First-principles data

formula  symmetry  case  expt.  method  remark  result
hexagonal ZrPo  P63/mmc, no. 194  (10-10) facet, 9.8 Å slab  -  BLYP  doubtful: it includes the strain energy of another functional's geometry  surface energy σ 0.3 J/m2
trigonal BaInVF6 (barium indium vanadium fluoride)  P3m1, no. 156  neutral Ba interstitial (Ba_i), supercell of 27 atoms  -  r2SCAN+D3(BJ)-ATM  -  total spin moment per cell 8 μB; largest atomic spin magnetic moment 2.160 μB
monoclinic Ti-Al compound Ti8Al3  C2/m, no. 12  neutral Ti-site vacancy (V_Ti) (site 1 of 4), supercell of 33 atoms  -  HSE06  -  electronic density of states near the Fermi level (within about 0.4 eV) 0.684 states/eV per atom
cubic Cr-Ir-Rh compound Cr12Ir3Rh  Fm-3, no. 202  -  -  revTPSS  doubtful: it includes the strain energy of another functional's geometry  alloy formation enthalpy from the Pm-3n parent compounds Cr3Ir and Cr3Rh -0.655 meV per atom
tetragonal RbCu4Se3 (rubidium copper selenide)  P4/mmm, no. 123  -  -  vdW-DF3-opt2  -  electronic density of states near the Fermi level (within about 0.4 eV) 0.493 states/eV per atom
orthorhombic K2AuSb (potassium gold antimonide)  Cmcm, no. 63  neutral Sb-site vacancy (V_Sb), 32-atom supercell, elemental reference states  -  PET-OMat-S (machine-learned potential)  -  E_form 2.2 eV
orthorhombic Ca2MgCoS4 (calcium magnesium cobalt sulfide)  Pmm2, no. 25  -  -  PET-OMat-S (machine-learned potential)  -  alloy formation enthalpy from the Pmmn parent compounds CaMgS2 and CaCoS2 65.64 meV per atom
Zr4Zn3Al  P4/mmm  -  -  optB88-vdW  -  electronic density of states near the Fermi level (within about 0.4 eV) 0.735 states/eV per atom
D03 GaFe3  -  -  ordered moment = 1.7 μB (for Fe)  GGA-PBEsol  -  electronic density of states near the Fermi level (within about 0.4 eV) 0.992 states/eV per atom; spin polarization around the Fermi energy -24.51 %; largest atomic spin magnetic moment 2.412 μB
InGa4P5  I-4m2  (100) surface, 7.8 Å film  -  r²SCAN  -  EA 4.1 eV
monoclinic B5P2AsSb2  C2, no. 5  (100) facet, 15.3 Å slab  -  GGA-PBEsol  -  surface energy σ 1.9 J/m2
trigonal ZrTiSi (zirconium titanium silicide)  P31m, no. 157  Ga-on-Si substitution (Ga_Si) (next to 6 Ti and 3 Zr), 1-in-9 replacement  -  SG4  -  ΔE_sub 1.4 eV
hexagonal W3VSe8 (tungsten vanadium selenide)  P-6m2, no. 187  Sb-on-Se substitution (Sb_Se) (site 3 of 4), 1-in-24 replacement  -  PET-OMat-S (machine-learned potential)  doubtful: it includes the strain energy of another functional's geometry  ΔE_sub 1.7 eV
tetragonal Zn2CdSTe2  I-4m2, no. 119  (100) facet, 8.4 Å slab  -  rMS-RPBEl  doubtful: it includes the strain energy of another functional's geometry  surface energy σ 0.1 J/m2
A15 PtMo3  -  Nb-on-Mo substitution (Nb_Mo), 1-in-24 replacement  -  r2SCAN+SOC  doubtful: it includes the strain energy of another functional's geometry  ΔE_sub -0.6 eV
Ca9In4  I4/m  (101) surface, 4.9 Å film  -  GGA-PBEsol  -  surface energy σ 0.6 J/m2
CaHgO2  P63/mmc  Sc substituting for Ca, 1 in 8  -  rMS-RPBEl  -  calculated widest DOS gap near the Fermi level E_F 2.471 eV; calculated energy gap between occupied and unoccupied states 0.000 eV
rhombohedral Fe-Co-Pt-Ni compound FeCo3PtNi3  R-3m, no. 166  -  -  GGA-PBEsol  -  electronic density of states near the Fermi level (within about 0.4 eV) 1.124 states/eV per atom; spin polarization around the Fermi energy -54.54 %; largest atomic spin magnetic moment 2.862 μB
Pt4Sn  Imma  (001) surface, 22.0 Å film  -  r2SCAN+SOC  -  work function 5.0 eV
HfFe5  F-43m  -  -  r²SCAN  -  electronic density of states near the Fermi level (within about 0.4 eV) 0.396 states/eV per atom; spin polarization around the Fermi energy -19.29 %; largest atomic spin magnetic moment 3.038 μB
rhombohedral GeSe  R-3m, no. 166  atomically thin sheet, layer count 2  -  LDA  -  directional harmonic mean hole mass ⟨1/m_h*⟩⁻¹ 0.223 mₑ
orthorhombic La2Rh4ZnGe3 (lanthanum rhodium zinc germanide)  C222, no. 21  As-on-Ge substitution (As_Ge) (4-fold site), 1-in-9 replacement  -  GGA-PBEsol  -  electronic density of states near the Fermi level (within about 0.4 eV) 0.580 states/eV per atom
orthorhombic CdHg3ZnSe5 (cadmium mercury zinc selenide)  Imm2, no. 44  (010) facet, 8.5 Å slab  -  r2SCAN+D4  -  calculated band gap E_g 1.1 eV
Mg-Zr-Ni compound MgZrNi2  -  (010)-oriented slab, around 10 Å in thickness, indices relative to the ordered structure's axes, outermost Mg exchanged for In  -  HSE12s  -  calculated band gap E_g 0.0 eV